According to PBEsol, rhombohedral SrAg2Ga (space group R-3m) has a formation energy per atom of -0.3 eV atom⁻¹.

According to PBE+D3, a freestanding sheet of In2SeS has a calculated E_g (direct) of 1.710 eV.

Experimentally, Sc6NiTe2 (P-62m) has a band gap of 0 eV (a metal, no gap). According to PBE, Sc6NiTe2 (space group P-62m) has a calculated bandgap energy of 0.0 eV.

At the CHGNet 0.3.0 (machine-learned potential) level, Sc3Al2N5 (space group I4/mmm) (+2.25% shear strain between [110] and [001]) shows a ΔE vs. the undeformed cell of 0.655 meV/atom and a σ_shear of 1.964 GPa.

According to r²SCAN, orthorhombic HfTi3Si8 (space group Amm2) has a formation energy per atom of -0.5 eV atom⁻¹.

In experiments on unstrained HfO2 (P21/c), the volume is 11.53 Å³/atom (diffraction). According to MACE-MPA-0 (machine-learned potential), ferroelectric orthorhombic hafnium oxide (+1% axial strain in the [100] direction) has an average volume per atom of 11 Å³/atom.

According to PBE, KScSn2O6 (space group Pmm2) (+1.5% biaxial strain in the (010) plane, other dimensions held) has a CBM effective mass of 0.29 m_e.

According to PBEsol+U, Mg4MnO5 (space group R-3m) has a CBM effective mass of 0.34 m_e.

According to SevenNet-0 (machine-learned potential), orthorhombic TaNbP2 (space group Imm2) (biaxially strained by -2.4% in the (010) plane) has an average volume per atom of 16 Å³/atom.

According to PBEsol, rhombohedral SbFeO3 (space group R3c) (biaxially strained by -0.5% in the (0001) plane) has an average volume per atom of 12 Å³/atom.

According to PBE, Li2NbOsO6 (space group R3) has a cell length a of 5.168 Å, a c-axis length of 13.72 Å, a density of 6.168 g cm⁻³, an average nearest-neighbor distance of 1.973 Å, a shortest Nb nearest-neighbour distance of 1.969 Å and a distance from Nb to its farthest first-shell neighbor of 2.020 Å.

According to PET-OMat-S (machine-learned potential), rhombohedral LaRh3 (space group R-3m) (-1% axial strain in the [11-20] direction) has a ΔE vs. the undeformed cell of 0.724 meV/atom and a stress along the uniaxial loading direction (positive for tension) of -1.290 GPa.